Lattice constant c, by material and method

### K3CrO4 (I-42m)
| source | value | notes |
|---|---|---|
| experiment | 8.11 Å | β, powder, X-ray diffraction |
| DFT (PBEsol) | 6.942 Å | calculated |

### beta-BaFe2S4
| source | value | notes |
|---|---|---|
| experiment | 5.292 Å | β |
| DFT (PBE) | 5.185 Å | calculated |

### K2TiF6 (P-3m1)
| source | value | notes |
|---|---|---|
| experiment | 4.656 Å | trigonal |
| experiment | 4.65 Å | trigonal |
| experiment | 4.66 Å | J1_13 type |
| r2SCAN meta-GGA | 4.603 Å | calculated |
| DFT (PBEsol) | 4.641 Å | calculated |
| DFT (PBE) | 4.77 Å | calculated |

### Rb2MnF5 (P4/mmm)
| source | value | notes |
|---|---|---|
| experiment | 4.14 Å | tetragonal, 298 K, X-ray diffraction |
| DFT (PBEsol) | 4.151 Å | calculated |
| r2SCAN meta-GGA | 4.154 Å | calculated |

### V4Zn5 (I4/mmm)
| source | value | notes |
|---|---|---|
| experiment | 3.22 Å | - |
| experiment | 3.224 Å | diffraction |
| DFT (PBEsol) | 3.16 Å | calculated |

### LaCu2Sn2 (P4/nmm)
| source | value | notes |
|---|---|---|
| experiment | 10.523 Å | CaBe2Ge2 type |
| experiment | 10.509 Å | diffraction |
| r2SCAN meta-GGA | 10.64 Å | calculated |
| DFT (PBEsol) | 10.53 Å | calculated |
| DFT (PBE) | 10.71 Å | calculated |

### Na3Ca3InP4 (P63mc)
| source | value | notes |
|---|---|---|
| experiment | 7.148 Å | 200 K, diffraction |
| r2SCAN meta-GGA | 7.104 Å | calculated |

### HgAs2O6 (P-31m)
| source | value | notes |
|---|---|---|
| experiment | 4.98 Å | PbSb2O6 type |
| DFT (PBEsol) | 5.009 Å | calculated |
| DFT (PBE) | 5.114 Å | calculated |